According to DFT-LDA, the iron germanide Fe3Ge [No. 223] has a magnetic moment of 1.7 μB/atom. Measurements on Fe3Ge (P63/mmc) find a net moment of 1.5 μB/atom (by magnetisation measurements). At the SCAN+rVV10 level, the Fe-Ni compound Fe5Ni [No. 123] (+1.5% uniaxial strain along [001]) (remark: not the ground state) shows a magnetic moment of 2.4 μB/atom.